First-principles data

CoMn3N4 in No. 12
functional: r²SCAN, at 300 K with vibrations
volume at 300 K with vibrations by r2SCAN: 8.91 Å³ per atom

BaEuF4 in No. 141
functional: r²SCAN, at 300 K with vibrations
volume at 300 K with vibrations by r2SCAN: 18.33 Å³ per atom

orthorhombic CaZrO3
functional: r²SCAN, at 300 K with vibrations
volume at 300 K with vibrations by r2SCAN: 13.04 Å³ per atom
lab value: volume 12.87 Å³/atom (diffraction)

Li3Ag2F4 in No. 166
functional: r²SCAN, at 300 K with vibrations
volume at 300 K with vibrations by r2SCAN: 10.61 Å³ per atom

Tb4PtGa12 in No. 229
functional: r²SCAN, at 300 K with vibrations
volume at 300 K with vibrations by r2SCAN: 18.78 Å³ per atom

Mg6GaO8 in Fm-3m
functional: r²SCAN, at 300 K with vibrations
volume at 300 K with vibrations by r2SCAN: 10.04 Å³ per atom

Cs2KFeF6 in No. 225
functional: r²SCAN, at 300 K with vibrations
volume at 300 K with vibrations by r2SCAN: 18.96 Å³ per atom

MgSc2O4 in No. 227
functional: r²SCAN, at 300 K with vibrations
volume at 300 K with vibrations by r2SCAN: 12.08 Å³ per atom

SbICl2 in No. 62
functional: r²SCAN+rVV10, at 300 K with vibrations
volume at 300 K with vibrations by r2SCAN: 34.53 Å³ per atom

CaPt3O6 in No. 65
functional: r²SCAN, at 300 K with vibrations
volume at 300 K with vibrations by r2SCAN: 11.99 Å³ per atom

NaC4 in No. 71
functional: r²SCAN+rVV10, at 300 K with vibrations
volume at 300 K with vibrations by r2SCAN: 15.93 Å³ per atom

La2Be2SiO7 in P-421m
functional: r²SCAN, at 300 K with vibrations
volume at 300 K with vibrations by r2SCAN: 11.93 Å³ per atom

alpha-NbO2 in I41/a
functional: r²SCAN, at 300 K with vibrations
volume at 300 K with vibrations by r2SCAN: 11.82 Å³ per atom
lab value: volume 11.72 Å³/atom (diffraction)

rhombohedral LaOF in No. 166
functional: r²SCAN, at 300 K with vibrations
volume at 300 K with vibrations by r2SCAN: 16.16 Å³ per atom
lab value: volume 15.96 Å³/atom (diffraction)

YRu3B2 in No. 191
functional: r²SCAN, at 300 K with vibrations
volume at 300 K with vibrations by r2SCAN: 13.20 Å³ per atom
lab value: volume 13.13 Å³/atom (diffraction)

LiMgMn2GeAs in No. 99
functional: r²SCAN, at 300 K with vibrations
volume at 300 K with vibrations by r2SCAN: 17.73 Å³ per atom

AlB2-type MnB2 in P6/mmm
functional: r²SCAN, at 300 K with vibrations
volume at 300 K with vibrations by r2SCAN: 7.99 Å³ per atom
lab value: volume 7.92 Å³/atom (diffraction)

KC4 in Immm
functional: r²SCAN+rVV10, at 300 K with vibrations
volume at 300 K with vibrations by r2SCAN: 19.45 Å³ per atom

NiS2 in No. 164
functional: r²SCAN+rVV10, at 300 K with vibrations
volume at 300 K with vibrations by r2SCAN: 15.77 Å³ per atom
lab value: NiS2 (Pa-3): volume 15.24 Å³/atom (135 K, diffraction)

TiNb3O6 in R-3
functional: r²SCAN, at 300 K with vibrations
volume at 300 K with vibrations by r2SCAN: 13.17 Å³ per atom

RbKLiFeF6 in F-43m
functional: r²SCAN, at 300 K with vibrations
volume at 300 K with vibrations by r2SCAN: 13.76 Å³ per atom

Mg2SiO4 in Fd-3m
functional: r²SCAN, at 300 K with vibrations
volume at 300 K with vibrations by r2SCAN: 9.47 Å³ per atom
lab value: volume 9.36 Å³/atom (diffraction)

Cu6SnSb in No. 187
functional: r²SCAN, at 300 K with vibrations
volume at 300 K with vibrations by r2SCAN: 14.57 Å³ per atom

Ge3N4 in P31c
functional: r²SCAN, at 300 K with vibrations
volume at 300 K with vibrations by r2SCAN: 12.48 Å³ per atom

Be3PoTe2 in P3m1
functional: r²SCAN+rVV10, at 300 K with vibrations
volume at 300 K with vibrations by r2SCAN: 23.51 Å³ per atom

ordered Sr0.5Ca0.5ZrO3 in No. 26
functional: r²SCAN, at 300 K with vibrations
volume at 300 K with vibrations by r2SCAN: 13.55 Å³ per atom

GaAsO4 in No. 65
functional: r²SCAN, at 300 K with vibrations
volume at 300 K with vibrations by r2SCAN: 9.66 Å³ per atom
lab value: GaAsO4 (P3121): volume 13.63 Å³/atom (293 K, diffraction)

Zn4B6O13 in I-43m
functional: r²SCAN, at 300 K with vibrations
volume at 300 K with vibrations by r2SCAN: 9.13 Å³ per atom
lab value: volume 9.07 Å³/atom (140 K, diffraction)

beta-HfB2O5
functional: r²SCAN, at 300 K with vibrations
volume at 300 K with vibrations by r2SCAN: 8.58 Å³ per atom

ordered Ta0.5Nb0.5Ni3 in No. 123
functional: r²SCAN, at 300 K with vibrations
volume at 300 K with vibrations by r2SCAN: 12.14 Å³ per atom

Mg7Be5Si6O24 in P1
functional: r²SCAN, at 300 K with vibrations
volume at 300 K with vibrations by r2SCAN: 10.83 Å³ per atom

ordered In0.2Al0.8N in No. 82
functional: r²SCAN+rVV10, at 300 K with vibrations
volume at 300 K with vibrations by r2SCAN: 11.34 Å³ per atom